Q: What does DFT (PBEsol) give for MoGe2 in Pnma (-3% biaxial strain in the (001) plane)?
A: The calculated band gap E_g is 0.0 eV.
Experiment gives unstrained MoGe2 (phase not stated) a band gap of 0 eV (metallic, no gap).

Q: What does AM05 give for Nb1 O4 V1 in Cmmm, no. 65 (biaxially strained by +2% in the (100) plane)?
A: The calculated band gap E_g is 0.0 eV.

Task: estimate the WC result for W4Ag in I4/m.
Answer: calculated band gap E_g 0.0 eV

Task: estimate the DFT (PBE) result for orthorhombic platinum monogermanide (biaxially strained by +1.5% in the (001) plane).
Answer: calculated band gap E_g 0.0 eV
In experiments on unstrained PtGe (Pnma), the band gap is 0 eV (a metal, no gap).

Task: estimate the BLYP result for Cs2 Mn1 Sn1 Te4 in Fddd, no. 70 ([010] axis strained uniaxially by +1.2%).
Answer: calculated band gap E_g 0.4 eV

Task: estimate the HSE06@PBE result for ordered SnS1.5Se0.5 in P3m1, no. 156 (biaxially strained by -0.75% in the (0001) plane).
Answer: calculated band gap E_g 1.1 eV

Task: estimate the HSE06@PBE result for double perovskite Cs2AgAsCl6 in Fm-3m, no. 225.
Answer: calculated band gap E_g 2.3 eV

Task: estimate the rev-vdW-DF2 result for Ge1 Pb1 S1 Se1 in Pm, no. 6.
Answer: calculated band gap E_g 0.3 eV

Task: estimate the PBE0@PBE result for Hf5 N8 Si1 in I-4, no. 82.
Answer: calculated band gap E_g 3.4 eV

Q: What does DFT (PBEsol) give for ordered Ge0.25Si0.75O2 in P-4, no. 81?
A: The calculated band gap E_g is 5.2 eV.

Task: estimate the GW (G₀W₀@PBE) result for cubic strontium titanium trioxide in Pm-3m, no. 221 (biaxially strained by +1% in the (110) plane).
Answer: calculated band gap E_g 3.1 eV
Experiment gives unstrained SrTiO3 (cubic perovskite, Pm-3m) a band gap of 3.2 eV.

Task: estimate the hybrid DFT (HSE06) result for Pb3 S1 Te5 Zn3 in P3m1, no. 156.
Answer: calculated band gap E_g 1.4 eV

Q: What does DFT (PBEsol) give for Sb5 Sn3 in Cm, no. 8 (using the Bi3Sb5 cell parameters)?
A: The calculated band gap E_g is 0.0 eV.

Task: estimate the HSE06@PBE result for hexagonal trilithium antimonide.
Answer: calculated band gap E_g 0.9 eV
Experiment gives it a band gap of 1.0 eV (hexagonal, n-type).

Task: estimate the DFT (PBEsol) result for ordered Mg0.2Zn0.8O in R3m, no. 160 (P = 5 GPa).
Answer: calculated band gap E_g 0.9 eV
Experiment gives Mg0.2Zn0.8O (wurtzite, P63mc) a band gap of 3.58 eV (film, 300 K, UV-Vis transmittance and reflectance).

Task: estimate the PBE0@PBE result for Br1 Cl2 La1 in Pm, no. 6.
Answer: calculated band gap E_g 6.9 eV

Task: estimate the DFT (PBEsol) result for ordered W0.5Mo0.5O3 in P4mm, no. 99 (remark: doubtful: the gap is so narrow that the bands may be crossed or inverted).
Answer: calculated band gap E_g 0.1 eV

Q: What does B3LYP give for zirconium(IV) oxide in P42/nmc, no. 137 (biaxially strained by +1.5% in the (110) plane)?
A: The calculated band gap E_g is 6.0 eV.
As measured, unstrained ZrO2 (tetragonal, P42/nmc) has a band gap of 5.8 eV.

Q: What does DFT (PBEsol) give for WMoGeSi3 in Amm2 (+0.5% biaxial strain in the (100) plane)?
A: The calculated band gap E_g is 0.0 eV.

Task: estimate the DFT (r2SCAN) result for Al1 B3 N2 P2 in P3m1, no. 156.
Answer: calculated band gap E_g 1.0 eV

Q: What does DFT (PBE) give for MgCdCo2O4 in Pm (remark: not the ground state)?
A: The calculated band gap E_g is 0.0 eV.

Q: What does DFT (PBEsol) give for Hf1 S6 Zr2 in P-3m1, no. 164 (biaxially strained by -2.4% in the (10-10) plane)?
A: The calculated band gap E_g is 0.0 eV.

Q: What does LDA (VWN) give for Se2 Te2 W1 Zr1 in P3m1, no. 156?
A: The calculated band gap E_g is 0.0 eV.

Q: What does DFT (PBE) give for As2 Ga7 P4 Sb1 in R3m, no. 160 (+1.5% strain along the [0001] axis, no transverse cell relaxation)?
A: The calculated band gap E_g is 0.0 eV.

Task: estimate the hybrid DFT (HSE06) result for Ge2 O5 V2 in P-3m1, no. 164.
Answer: calculated band gap E_g 0.0 eV

Q: What does HSE06@PBE give for strontium hafnium oxide in Imma, no. 74 (biaxially strained by +1.5% in the (001) plane)?
A: The calculated band gap E_g is 5.7 eV.
As measured, unstrained SrHfO3 (cubic perovskite, Pm-3m) has a band gap of 6.1 eV.

Task: estimate the DFT (PBE) result for lithium bismuthate in R-3c, no. 167.
Answer: calculated band gap E_g 0.8 eV
Experiment gives LiBiO3 (Pccn) an optical gap of 1.8 eV (diffuse reflectance).

Task: estimate the DFT (PBEsol) result for Cu2 S2 Se2 W1 in Fmm2, no. 42 (+1.6% strain along the [010] axis, no transverse cell relaxation).
Answer: calculated band gap E_g 1.1 eV

Q: What does WC give for PtNiGeSi in P21 (+2% biaxial strain in the (100) plane)?
A: The calculated band gap E_g is 0.0 eV.

Task: estimate the HSE06@PBE result for cubic caesium lead fluoride (P = 2 GPa).
Answer: calculated band gap E_g 3.7 eV

Task: estimate the HSEsol result for AgTaO3 in Pm-3m (+4.5% biaxial strain in the (001) plane, other dimensions held).
Answer: calculated band gap E_g 3.0 eV

Task: estimate the DFT (r2SCAN) result for TiMo2SnTe8 in C2/m.
Answer: calculated band gap E_g 0.0 eV